First-principles data

compound & symmetry & method & volume [Å³/atom] & experiment \\
\hline
zinc-blende GaAs & F-43m & r2SCAN+rVV10 & 22 & volume 22.59 Å³/atom (diffraction) \\
CsRbNi$_9$In$_{11}$ & R3m & r2SCAN+rVV10 & 21 & - \\
Zr8O15 & Pmm2 & r2SCAN & 12 & - \\
Ba2NdCu3O6 & P4/mmm & r2SCAN & 15 & - \\